Calculated properties

Calculations on the (100) facet of Cu₂ZnPbS₄ in I-4, No. 82 (5.5 Å film) with revPBE+D3(BJ) yield an ionization energy of 4.93 eV.
Calculations on the (10-10) surface of 4H-SiC in P63mc (8.0 Å film, hydrogen-capped) with PBE yield an ionization energy of 5.02 eV.
Calculations on the (11-20) facet of CuPt-ordered GaAlAs₂ (6.0 Å film) with PW91 yield an ionization energy of 5.11 eV.
With r²SCAN+rVV10, we obtain for a two-dimensional (2D) nanosheet of orthorhombic germanium monosulfide in Pnma, No. 62 (3 layers) an ionization energy of 5.12 eV. In the lab, GeS (orthorhombic (GeS-type, Pnma)) shows an ionisation energy of 5.7 eV (photoemission).
Calculations on the (110) surface of AgPS3 in C2/m (22.6 Å film) with PBE yield an ionization energy of 5.68 eV.
With PBE0@PBE, we obtain for a two-dimensional (2D) nanosheet of alpha-arsenic triselenide (1 layer) an ionization energy of 6.33 eV.
With HSE06@PBE, we obtain for the (10-10) facet of potassium hexafluoroplatinate(IV) in P-3m1, No. 164 (5.1 Å film) an ionization energy of 7.15 eV.
Calculations on a sheet of Bi2Te3 in R-3m (1 layer) with PBE+D3 yield an ionization energy of 5.46 eV. In the lab, Bi2Te3 (R-3m) shows an ionisation energy of 5.3 eV (photoemission threshold).
Calculations on a two-dimensional (2D) nanosheet of HfSn₃Se₈ with HSEsol yield an ionization energy of 6.60 eV.
With PBEsol, we obtain for the (0001) facet of 1T-Li₂MnO₂ (15.7 Å film) an ionization energy of 1.74 eV.
Calculations on a two-dimensional (2D) nanosheet of CdGeI₄ in Pm, No. 6 (3 layers) with vdW-DF-C09 yield an ionization energy of 5.86 eV.
Calculations on the (100) facet of MgTaNbO₆ in P-42₁m, No. 113 (4.7 Å film) with PBEsol yield an ionization energy of 7.99 eV.
Calculations on the (100) facet of hafnium oxide in P4₂/nmc, No. 137 (5.4 Å film) with HSE06@PBE yield an ionization energy of 6.01 eV.
Calculations on the (100) surface of Sn3Si2CGe4 in Imm2 (4.0 Å film) with PBEsol yield an ionization energy of 4.67 eV.
Calculations on a two-dimensional (2D) nanosheet of Bi₂Sb₂Se₃Te₃ in C2/m, No. 12 (1 layer) with r²SCAN+D4 yield an ionization energy of 5.41 eV.
With PBE, we obtain for the (101) facet of Li₄WO₄ in I4/m, No. 87 (8.8 Å film) an ionization energy of 2.20 eV.